Compound  Symmetry  Case  Functional  Remark  Result  observed
SrRu2S6  P-31m  -  SOGGA11  -  volume 18.6 Å³ per atom  -
GdBaGe2  Cmcm, #63  -  PET-OMat-S (machine-learned potential)  -  bulk modulus 40 GPa  -
CoPd  R-3m  at 3 GPa  DFT-PBEsol  -  change in volume -1.334 %  -
YHfGe  P4/nmm  -  DFT-PBEsol  -  density of states within about 0.2 eV of the Fermi level 0.813 states/eV per atom; shear modulus (Hill average) 47.59 GPa; Young's modulus (Hill average) 121.8 GPa; elastic constant C11 137.8 GPa; elastic constant C12 82.84 GPa; elastic constant C13 51.60 GPa  -
AuSrAs  P-6m2, #187  +1.6% biaxial strain parallel to (0001)  PET-OMat-S (machine-learned potential)  -  energy relative to the unstrained cell 6.354 meV/atom; mean in-plane stress, positive in tension 2.420 GPa  -
BiZr  P213, #198  -  DFT-PBEsol  without LO-TO splitting  highest zone-center phonon 186 cm⁻¹  -
NbPbSrNaO6  F-43m, #216  -  BEEF-vdW  without LO-TO splitting  highest zone-center phonon 797 cm⁻¹  -
BiZrEr  P4/nmm, #129  pressurized to 1.5 GPa  DFT-HSE06  -  calculated band gap 0.00 eV  -
K4CuAgSbBi  Cm  +0.5% uniaxial strain along [001]  GW (G₀W₀@r²SCAN)  -  calculated band gap 1.74 eV  -
CoLa  P63/mmc, #194  -0.5% biaxial strain parallel to (0001)  DFT-r2SCAN  -  density of states within about 0.2 eV of the Fermi level 0.588 states/eV per atom; mean Fermi velocity 4.433 10⁵ m/s; spin polarisation near the Fermi level 16.67 %; largest spin moment on one atom 1.185 μB  -
Y3P2  R-3m, #166  -  DFT-r2SCAN  -  formation energy -1.47 eV per atom  -
TiCs2ClBr5  I4mm, #107  -  vdW-DF3-opt1  doubtful  hole mass (harmonic mean over directions) 1.295 m_e  -
LaSrO4  C2/m, #12  54% unlike-species pairs, C2/m ordering  DFT (LDA)  -  density of states within about 0.4 eV of the Fermi level 0.892 states/eV per atom  -
CoFePBr  Pmm2, #25  -  rev-vdW-DF2  -  density of states within about 0.2 eV of the Fermi level 0.696 states/eV per atom; mean Fermi velocity 2.236 10⁵ m/s  -
PtSn2VS8  P-3m1, #164  antiferromagnetic order between adjacent (10-10) planes  rev-vdW-DF2  -  density of states within about 0.4 eV of the Fermi level 0.356 states/eV per atom; largest spin moment on one atom 0.965 μB; energy relative to the ferromagnetic start 82.09 meV per V atom  -
C2H14F4O5TeZr  P-1, #2  -  SevenNet-0+D3(BJ) (machine-learned potential)  without LO-TO splitting  highest zone-center phonon 3501 cm⁻¹  -
BaTeCl6  C2, #5  -  DFT-PBEsol  without LO-TO splitting  highest zone-center phonon 298 cm⁻¹  -
Co4WTi5  P4/mmm, #123  pressurized to 4 GPa  mTASK  -  density of states within about 0.2 eV of the Fermi level 0.869 states/eV per atom  -
V2CSb  P63/mmc  -  RPA@r²SCAN  -  formation energy -0.36 eV per atom  -
HfGeO4  I-4m2, #119  -  SevenNet-l3i5+D3(BJ) (machine-learned potential)  -  volume 12.5 Å³ per atom  HfGeO4 (I41/a): volume 10.34 Å³/atom (diffraction)
Ag3TeSe4  Pm-3m, #221  50% unlike-species pairs, C2/m ordering  mBEEF  doubtful: it includes the strain energy of another functional's geometry  formation energy 0.01 eV per atom  -
BiInO3  Pna21  +1.5% biaxial strain in the (100) plane  DFT-HSE06  -  calculated band gap 4.17 eV  -
KClF6  R-3m, #166  +1.6% biaxial strain parallel to (11-20)  BLYP+D3  -  energy relative to the unstrained cell 1.559 meV/atom; mean in-plane stress, positive in tension 1.028 GPa  -
SnSi5  C222, #21  -  GLLB-SC  -  hole mass (harmonic mean over directions) 0.206 m_e  -
RuO4  C2/c  +2% biaxial strain in the (001) plane  evGW0@r²SCAN  -  calculated smallest direct gap 5.371 eV  -
Zn2Cd2S3Se  P3m1, #156  -  DFT-PBEsol  -  formation energy -0.66 eV per atom  -
CoNi2Zn  P4/mmm  -  DFT (LDA)  -  magnetic moment 0.59 μB per atom  -
Mn3Si  P63/mmc  on the lattice of Mn3Ge  DFT-r2SCAN  doubtful  orbital moment of the most magnetic element 0.001 μB  -
GaNaCl3Br  Cm, #8  -1.2% [010] uniaxial strain  DFT-HSE06  -  calculated smallest direct gap 5.357 eV  -
Al2Au2InP5  C2221, #20  -  SevenNet-0 (machine-learned potential)  -  formation energy -0.23 eV per atom  -
TaNbAs2  Imm2  -  PBEsol+DMFT  -  largest lasting moment of a d shell in the paramagnet 0.065 μB; largest instantaneous moment of a d shell 1.727 μB  -
ZnCsP  P-6m2, #187  uniaxial strain ∥ [1-100]: -2.4%, transverse dimensions constant  vdW-DF2  -  electron effective mass 0.10 electron masses  -